Computed values

Calculations on cubic MgCdAl$_{4}$O$_{8}$ [F$\bar{4}$3m, #216] (+3% isotropic strain within the (001) plane) with DFT-r2SCAN yield a calculated E$_{gap}$ of 3.86 eV. Calculations on hexagonal CaAg$_{5}$ [P6/mmm, #191] with DFT-PBEsol yield a calculated E$_{gap}$ of 0.00 eV. With r2SCAN+SOC, we obtain for a two-dimensional (2D) nanosheet of InScS$_{3}$ a calculated E$_{gap}$ of 2.47 eV. Calculations on rhombohedral SnSi$_{4}$Ge$_{5}$ [R3m, #160] (-0.75% isotropic strain within the (0001) plane) with GFN1-xTB (tight binding) yield a calculated E$_{gap}$ of 0.00 eV. With WC, we obtain for monoclinic NbWMo$_{2}$ [P2/m, #10] (+2% equibiaxial strain in (001), other strain components zero) a calculated E$_{gap}$ of 0.00 eV. With PBE0@PBE, we obtain for CdHgS2 [P-4m2] a calculated E$_{gap}$ of 1.87 eV. Calculations on tetragonal LuBiGa$_{2}$O$_{6}$ [P4/mmm, #123] with DFT-r2SCAN yield a calculated E$_{gap}$ of 2.57 eV. Calculations on orthorhombic WMoO$_{6}$ [Pmma, #51] (+2.4% shear, axes [100] and [001]) with DFT-PBE yield a calculated E$_{gap}$ of 0.19 eV. Calculations on trigonal GaAlN$_{2}$ [P3m1, #156] (-2.4% equibiaxial strain in (11$\bar{2}$0), other strain components zero) with GW (G0W0@PBE) yield a calculated E$_{gap}$ of 4.26 eV. With HSE03, we obtain for AlB3N4 [Imm2] (at 3 GPa) a calculated E$_{gap}$ of 3.44 eV. Calculations on tetragonal LaRuSi$_{3}$ [I4mm, #107] with RPBE yield a calculated E$_{gap}$ of 0.00 eV. As measured, LaRuSi3 (I4mm) has a band gap of 0 eV (a metal, no gap). With DFT-PBEsol, we obtain for rhombohedral Ti$_{6}$NbN$_{7}$ [R$\bar{3}$m, #166] a calculated E$_{gap}$ of 0.00 eV. With LAK, we obtain for tetragonal La$_{2}$Co$_{2}$AlAs [P4mm, #99] (+1.5% isotropic strain within the (001) plane) a calculated E$_{gap}$ of 0.00 eV. With DFT-PBE, we obtain for tetragonal Zn$_{2}$SSe [P$\bar{4}$m2, #115] (-2.4% equibiaxial strain in (001), other strain components zero) a calculated E$_{gap}$ of 1.82 eV. Calculations on monoclinic InGa$_{2}$AlP$_{4}$ [Cm, #8] (-1% isotropic strain within the (010) plane) with HSE06@PBE yield a calculated E$_{gap}$ of 2.14 eV. Calculations on triclinic NaLiY$_{2}$S$_{4}$ [P$\bar{1}$, #2] (C2/m site ordering) with DFT-HSE06 yield a calculated E$_{gap}$ of 3.13 eV. With DFT-PBEsol, we obtain for hexagonal barium titanate (BaTiO$_{3}$) [P6$_{3}$/mmc, #194] a calculated E$_{gap}$ of 1.60 eV. Measurements on BaTiO3 (P4mm) find a band gap of 3.4 eV (bulk). With DFT-r2SCAN, we obtain for orthorhombic WMo$_{2}$Si$_{6}$ [C222, #21] ([001] axis strained uniaxially by -1.6%) a calculated E$_{gap}$ of 0.00 eV. Calculations on cubic perovskite strontium hafnate with DFT-PBEsol yield a calculated E$_{gap}$ of 3.75 eV. As measured, it has a band gap of 6.1 eV (cubic perovskite). With DFT-PBE, we obtain for rhombohedral Pd$_{3}$GaBiS$_{2}$ [R$\bar{3}$m, #166] a calculated E$_{gap}$ of 0.00 eV. With DFT-r2SCAN, we obtain for tetragonal lutetium tantalate (LuTaO$_{4}$) [P$\bar{4}$m2, #115] a calculated E$_{gap}$ of 2.54 eV. Calculations on ZrTiI8 [C2] (-0.5% biaxial strain in the (100) plane) with DFT-HSE06 yield a calculated E$_{gap}$ of 1.95 eV. With DFT-r2SCAN, we obtain for fluorite-type Al$_{2}$Cu [Fm$\bar{3}$m, #225] (-3% equibiaxial strain in (001), other strain components zero) a calculated E$_{gap}$ of 0.00 eV. In the lab, unstrained Al2Cu (Al2Cu type, I4/mcm) shows a band gap of 0 eV (a metal, no gap). Calculations on cubic yttrium nickelate (YNiO$_{3}$) [Pm$\bar{3}$m, #221] (under 3 GPa pressure) with rSCAN yield a calculated E$_{gap}$ of 0.00 eV. With DFT-PBE, we obtain for cubic barium selenate (BaSeO$_{4}$) [F$\bar{4}$3m, #216] a calculated E$_{gap}$ of 3.31 eV. With HSE06@PBE, we obtain for monoclinic zirconium tetrachloride (ZrCl$_{4}$) [P2/c, #13] (-0.75% isotropic strain within the (010) plane) a calculated E$_{gap}$ of 5.18 eV. Calculations on monoclinic Bi$_{3}$V$_{3}$N$_{8}$ [Pm, #6] with DFT-PBEsol yield a calculated E$_{gap}$ of 0.30 eV. With HSE03, we obtain for lisitsynite (KBSi$_{2}$O$_{6}$) (under 3 GPa pressure) a calculated E$_{gap}$ of 7.32 eV. Calculations on a two-dimensional (2D) nanosheet of Re$_{2}$Se$_{3}$S (biaxially strained in plane by +1.5%) with DFT-HSE06 yield a calculated E$_{gap}$ of 1.98 eV. Calculations on trigonal HgZrNSb [P3m1, #156] (lattice fixed to that of HgTiNSb) with DFT-PBE yield a calculated E$_{gap}$ of 0.00 eV. Calculations on tetragonal PdPbBi [I4mm, #107] (+1% isotropic strain within the (001) plane) with LDA (VWN) yield a calculated E$_{gap}$ of 0.00 eV. Calculations on a two-dimensional (2D) nanosheet of indium monosulfide (InS) (lattice fixed to that of InSe) with HSE06@PBE yield a calculated E$_{gap}$ of 1.65 eV.